Calculated properties

HSE predicts that Ba2GeO4 (I4/mmm, tetragonal) (uniaxial strain ∥ [001]: +2%, transverse dimensions constant) has a lowest optical phonon frequency at Γ (imaginary shown as negative) of 98.59 cm-1.
GGA-PBEsol predicts that GeO2 (Ima2, orthorhombic) ([100] axis strained uniaxially by -2%) (remark: without LO-TO splitting) has a highest-frequency Γ mode without LO–TO splitting of 970 cm-1. Experimentally, unstrained GeO2 (rutile-type, P42/mnm) has a highest zone-centre phonon of 873 cm⁻¹ (300 K, micro-Raman spectroscopy).
r²SCAN predicts that Y2Ni2Ga (Immm, orthorhombic) (-0.75% equibiaxial strain in (001)) has a lowest optical phonon frequency at Γ (imaginary shown as negative) of 124.9 cm-1.
MVS predicts that BaCrF6 (R-3m, rhombohedral) (under biaxial strain of +1% in the (0001) plane, other dimensions fixed) has a DOS within ~0.2 eV of EF of 0.854 states/eV per atom, a spin polarisation near the Fermi level of 100 % and a maximum local spin moment of 2.059 μ_B.
r²SCAN+D4 gives AgAlSiS4 (I-4) a cell volume per atom of 21.7 Å³ per atom.
GGA-PBEsol gives KLi2Ag2NBr2 (R-3m, rhombohedral) a harmonic mean of the directional hole effective masses of 0.928 m0.
GGA-PBEsol predicts that HfZrNbN2 (R3m, rhombohedral) has a DOS within ~0.2 eV of EF of 0.357 states/eV per atom, a G_VRH of 133.1 GPa, a VRH Young's modulus of 336.8 GPa, a C11 of 428.3 GPa, a C12 of 125.1 GPa and a C13 of 158.4 GPa.
SCAN predicts that MgAgSe2O6 (C2/m, monoclinic) ([100] axis strained uniaxially by -1.2%) has a DOS within ~0.2 eV of EF of 0.244 states/eV per atom.
MACE-MPA-0 (machine-learned potential) predicts that Pb3GeO6 (R-3, rhombohedral) (remark: without LO-TO splitting) has a highest-frequency Γ mode without LO–TO splitting of 601 cm-1.
HSE gives ordered InP0.6As0.4 (I-4m2, tetragonal) a theoretical minimum direct energy gap of 0.943 eV. When InP0.6As0.4 (alloy, F-43m) is measured, the band gap is 0.93 eV (film, 4 K, photoluminescence).
mBJ predicts that MgTiN2 (R-3m, rhombohedral) (under biaxial strain of +3% in the (0001) plane, other dimensions fixed) has a theoretical band gap Eg of 1.30 eV.
rigid-ion Morse (force field) gives Ba2Sc2O5 (P4/mmm, tetragonal) (remark: without LO-TO splitting) a highest-frequency Γ mode without LO–TO splitting of 843 cm-1.
HSE06+D3 gives NbSe2Br2 (C2/m, monoclinic) (fixed NbSe2I2 cell) a mean NN distance of 2.555 Å and an average nearest-neighbor distance at the 2-coordinate Br site of 2.840 Å.
GGA-PBEsol predicts that VSi (P2_13, cubic) has a DOS within ~0.4 eV of EF of 0.594 states/eV per atom and a highest phonon frequency at q = 0 for the cell used in the calculation of 474.0 cm-1.
GGA-PBEsol gives TaC (Cmcm) (on the lattice of TaB) a mean NN distance of 2.086 Å and an average nearest-neighbor distance at the 2-coordinate C site of 2.178 Å.
LAK gives Ta2CrCo (Fm-3m) (on the lattice of Ta2CrRu) a DOS within ~0.2 eV of EF of 0.595 states/eV per atom, an average Fermi velocity of 2.860 10⁵ m/s, a spin polarisation near the Fermi level of 66.43 % and a maximum local spin moment of 1.686 μ_B.